{"formula": "Al2InGa3As6", "sg": "P31m", "case": "(0001) biaxial strain, ε = +0.8%", "xc": "HSE06@PBE", "calculated direct band gap [eV]": 1.059}
{"formula": "ScHfCo4", "sg": "F-43m", "xc": "DFT (PBEsol)", "D_calc [g/cc]": 9.947, "avg. NN distance rNN [Å]": 2.519, "cell parameter a [Å]": 6.743, "average of the 16 shortest interatomic distances from the Hf site [Å]": 2.827}
{"formula": "open-framework Si (Si24)", "sg": "Cmcm", "xc": "GW (G0W0@PBE)", "calculated energy band gap [eV]": 1.00, "experiment": "band gap = 1.3 eV (Si24, orthorhombic, direct, approximate value)"}
{"formula": "Au2PbSnTe4", "sg": "I-4", "xc": "DFT (PBEsol)", "D_calc [g/cc]": 7.283, "avg. NN distance rNN [Å]": 2.777, "cell parameter a [Å]": 6.493, "unit-cell parameter c [Å]": 13.31, "average of the 4 shortest interatomic distances from the Au site [Å]": 2.718}
{"formula": "TaVO5", "sg": "C2/m", "xc": "PET-MAD-S 1.6 (machine-learned potential)", "cell volume per atom [A^3/atom]": 15.7, "experiment": "TaVO5 (Pnma): volume = 16.19 Å³/atom (diffraction)"}
{"formula": "Sn2CO6", "sg": "C222", "xc": "r2SCAN0", "calculated energy band gap [eV]": 4.41}
{"formula": "Fe", "sg": "I4/mmm", "xc": "WC", "near-Fermi-level density of states (DOS, window half-width ≈ 0.4 eV) [states/eV per atom]": 1.324, "largest local magnetic moment (spin contribution) [Bohr magnetons]": 1.270, "experiment": "Fe (γ, Fm-3m): ordered moment = 0.7 μB (for Fe, neutron diffraction)"}
{"formula": "LiTaSe3", "sg": "R-3c", "xc": "PET-OMAD-S (machine-learned potential)", "elastic modulus C11 [GPa]": 116.7, "elastic modulus C12 [GPa]": 53.88, "elastic modulus C13 [GPa]": 44.64, "elastic modulus C33 [GPa]": 85.45, "elastic modulus C44 [GPa]": -35.70}